Computed values

Crystal	Space group	System	Theory	Remark	Result	observed
Ba	Im-3m	-	PET-OMAD-S (machine-learned potential)	-	volume 58.1 Å³/atom	volume = 63.44 Å³/atom (300 K, diffraction)
KRbTe	F-43m	-	PET-OMAD-S (machine-learned potential)	-	formation energy -0.99 eV/atom	-
Ga5InSi2Sr4	Imm2	on the lattice of Ba4InGa5Si2	r²SCAN	-	density of states within about 0.4 eV of the Fermi level 0.347 states/eV per atom	-
Al6Co3NiTi2	I4mm	at 1.5 GPa	HISS	-	theoretical band gap 0.00 eV	-
BiInO3	Pna2_1	+0.5% biaxial strain in the (010) plane	PBEsol	without LO-TO splitting	highest zone-center phonon frequency 566 cm-1	-
InNZr2 MAX phase	-	+1.5% uniaxial strain along [0001]	HSE06	-	density of states within about 0.2 eV of the Fermi level 0.330 states/eV per atom; energy relative to the unstrained cell 2.135 meV/atom; uniaxial stress, positive in tension 2.573 GPa	-
Fe4Al3Ge	P4/mmm	-	r²SCAN	-	formation energy -0.03 eV/atom	-
O6PdY2Zn	R-3	-	PBEsol	-	elastic constant C13 75.55 GPa; elastic constant C33 106.5 GPa; elastic constant C44 33.28 GPa; Poisson's ratio (Hill average) 0.341; longitudinal speed of sound in a polycrystal 5.213 km/s; transverse speed of sound in a polycrystal 2.558 km/s	-
Co2Cu3Pt	P-6m2	-	AM05	-	density of states within about 0.2 eV of the Fermi level 0.898 states/eV per atom; spin polarisation near the Fermi level -62.81 %; largest spin moment on one atom 1.804 μB	-
Ag2Zr2Zn	I4/mmm	-	LDA	-	density of states within about 0.2 eV of the Fermi level 0.834 states/eV per atom	-
ordered Sc0.75Al0.25N	Cmmm	-1.5% biaxial strain in the (001) plane, other dimensions held	PBEsol	doubtful: the gap is so narrow that the bands may be crossed or inverted	theoretical smallest direct gap 0.061 eV	-
AuCu4Zr	F-43m	+0.8% biaxial strain in the (111) plane	HSE06	-	volume 14.2 Å³/atom	-